{"compound": "RbFeCl3", "space_group": "Cmmm", "method": "r2SCAN+U+rVV10 fit to orders, mean field", "mean-field Néel temperature by the fit to orders [K]": 234}
{"compound": "lithium zinc nitride", "space_group": "F-43m", "method": "AFQMC on cohesion (against r2SCAN)", "correction by AFQMC to the cohesive energy [eV per atom]": 0.02}
{"compound": "Y2CdTe4", "space_group": "Pnma", "method": "r2SCAN+rVV10", "energy of formation [eV/atom]": -1.32}
{"compound": "Y3CrO4Se2", "space_group": "P-3m1", "method": "r2SCAN+rVV10", "remark": "the magnetic order is undecided", "largest atomic moment [μB]": 2.97, "magnetisation [T]": 0.21, "lead of parallel spins over the best other order [meV per magnetic atom]": 0.0}
{"compound": "Na2U3F12", "space_group": "P3", "method": "r2SCAN meta-GGA", "energy of formation [eV/atom]": -3.81}
{"compound": "ScTc", "space_group": "Pmma", "method": "r2SCAN meta-GGA", "volume [Å³/atom]": 17.1}
{"compound": "SrZn2", "space_group": "P6_3/mmc", "method": "r2SCAN meta-GGA", "energy of formation [eV/atom]": -0.20}
{"compound": "NiZnB", "space_group": "Cmcm", "method": "r2SCAN meta-GGA", "energy of formation [eV/atom]": -0.14}
{"compound": "strontium bromide iodide", "space_group": "P3m1", "method": "HSE06 hybrid DFT", "theoretical least direct gap [eV]": 5.13, "experiment": "SrIBr (Pnma): optical gap = 5.7 eV (78 K)"}
{"compound": "TlPaF6", "space_group": "R-3m", "method": "r2SCAN meta-GGA", "volume [Å³/atom]": 18.7}
{"compound": "Na2Li3AuS3", "space_group": "Aem2", "method": "DD-r2SCANH with spin-orbit coupling", "theoretical band gap [eV]": 3.49}
{"compound": "Ti2B2C", "space_group": "R-3m", "method": "GGA-PBE", "bulk modulus [GPa]": 249}
{"compound": "AgBiSBr2", "space_group": "Cmcm", "method": "HSE06 with spin-orbit coupling", "band gap with spin-orbit coupling in HSE06 [eV]": 1.00, "spin splitting at the valence edge in HSE06 [meV]": 0.000, "Rashba coefficient of the valence edge in HSE06 [eV Å]": 0.00, "spin splitting at the conduction edge in HSE06 [meV]": 0.000, "Rashba coefficient of the conduction edge in HSE06 [eV Å]": 0.00, "valley splitting of the valence edge in HSE06 [meV]": 0.000}
{"compound": "CeBeSi", "space_group": "P6_3/mmc", "method": "GGA-PBE", "energy of formation [eV/atom]": -0.54}
{"compound": "RaCu2SnTe4", "space_group": "I222", "method": "r2SCAN+rVV10", "energy of formation [eV/atom]": -0.54}
{"compound": "Rb3Sb7", "space_group": "P6_3", "method": "HSE06 hybrid DFT", "theoretical band gap [eV]": 1.67}